| Formula | Space group | System | Method | Cell volume per atom [Å³/atom] | observed |
|---|---|---|---|---|---|
| C | R-3m | -1% biaxial strain in the (0001) plane | r²SCAN+rVV10 | 8.8 | unstrained C (Fd-3m): volume 5.67 Å³/atom (313 K, diffraction) |
| OsS2 | P42/mnm | - | optB88-vdW | 17.8 | OsS2 (Pa-3): volume 14.79 Å³/atom (diffraction) |